| crystal | symmetry | system | functional | remark | result | experimental value |
|---|---|---|---|---|---|---|
| Ca2Mg2TaNbN6 | P1 | 2 + 2 superlattice | HSE | - | mean distance from Ta to its 5 nearest neighbours 2.048 Å | - |
| hexagonal IrGe | P6_3/mmc, #194 | - | r²SCAN | - | volume 16.2 Å³/atom | IrGe (Pnma): volume 15.37 Å³/atom (diffraction) |
| trigonal Re2S2SeTe | P3m1, #156 | - | r2SCAN+D3(BJ) | - | density 8.923 g/cm³; mean distance to the nearest neighbour 2.460 Å; lattice constant a 3.297 Å; lattice constant c 12.72 Å; mean distance from Re to its 6 nearest neighbours 2.505 Å | - |
| orthorhombic Ca2CdZnSe2S2 | Pmm2, #25 | 1 + 1 superlattice | GGA-PBEsol | doubtful | hole mass (harmonic mean over directions) 1.767 m_e | - |
| ZrRu2Si2 | I4/mmm | - | HSE | - | density of states within about 0.4 eV of the Fermi level 0.269 states/eV per atom | - |
| TiIr | P4/mmm | - | optB88-vdW | - | formation energy -0.92 eV/atom | - |
| BSe | - | 2D form | HSE06+D3 | - | computed band gap 3.52 eV | - |
| tetragonal GeO2 | - | - | B3PW91 | - | computed band gap 4.03 eV | band gap 4.68 eV (rutile, 10 K, optical absorption) |
| BaCaMg4Sb4 | Cmmm | 1 + 1 superlattice | LDA | doubtful: the gap is so narrow that the bands may be inverted | electron effective mass 0.20 m_e | - |
| orthorhombic RuWO4 | Cmmm, #65 | 1 + 1 superlattice | r²SCAN | - | density of states within about 0.4 eV of the Fermi level 0.435 states/eV per atom; shear modulus (Hill average) 105.0 GPa; Young's modulus (Hill average) 278.6 GPa; Poisson's ratio (Hill average) 0.326; longitudinal speed of sound in a polycrystal 6.791 km/s; transverse speed of sound in a polycrystal 3.449 km/s | - |
| ramsdellite TiO2 | - | - | MACE-MPA-0 (machine-learned potential) | - | volume 11.9 Å³/atom | volume 11.43 Å³/atom (diffraction) |
| monoclinic TiHfCN | C2/m, #12 | - | PET-OMAD-S (machine-learned potential) | - | formation energy -1.49 eV/atom | - |
| trigonal CsAlAsH | P3m1, #156 | - | PET-MAD-S 1.6 (machine-learned potential) | - | shear modulus (Hill average) 22.40 GPa; Young's modulus (Hill average) 55.61 GPa; elastic constant C11 81.59 GPa; elastic constant C12 22.25 GPa; elastic constant C13 19.98 GPa; elastic constant C33 46.47 GPa | - |
| orthorhombic YNiPtB2C | Cmme, #67 | 1 + 1 superlattice | HSE | - | volume 11.7 Å³/atom | - |
| monoclinic Ag4SiGeS2Te4 | Cm, #8 | 1 + 1 superlattice | HSE | - | computed band gap 0.89 eV | - |
| RbKCdO2 | I4mm | - | vdW-DF-cx | - | computed band gap 1.67 eV | - |
| orthorhombic Pb2HfZrO6 | Amm2, #38 | 2 + 2 superlattice | HSE06@PBE | doubtful: differences from other cells or methods may come from unequal k-meshes, smearings or other settings | computed band gap 3.67 eV | - |
| tetragonal Ta2Zr2In2AlGa | P4mm, #99 | 2 + 2 superlattice | WC | doubtful: differences from other cells or methods may come from unequal k-meshes, smearings or other settings | density of states within about 0.4 eV of the Fermi level 0.475 states/eV per atom | - |
| rhombohedral Sn4SSeTe2 | R-3m, #166 | - | r²SCAN | - | density 6.037 g/cm³; mean distance to the nearest neighbour 3.029 Å; lattice constant a 4.350 Å; lattice constant c 42.34 Å; mean distance from Sn to its 6 nearest neighbours 3.072 Å | - |
| orthorhombic SrLaRh | Cmcm, #63 | - | r2SCAN+rVV10 | - | volume 32.4 Å³/atom | - |
| monoclinic CsRbH2Te2 | P2_1/m, #11 | 2 + 2 superlattice | GGA-PBEsol | - | hole mass (harmonic mean over directions) 0.684 m_e | - |
| trigonal Au2In3 | P-3m1, #164 | - | HSE | doubtful: it includes the strain energy of another functional's geometry | formation energy -0.18 eV/atom | - |
| Ge2SnPbC2 | Imm2 | 1 + 1 superlattice | MACE-MPA-0 (machine-learned potential) | doubtful: the cells may differ in a second way, such as a distortion that only some of them made, so their differences needn't come from the stated change | volume 20.1 Å³/atom | - |
| TaNbCo4 | F-43m | 1 + 1 superlattice | AM05 | - | density of states within about 0.4 eV of the Fermi level 1.457 states/eV per atom | - |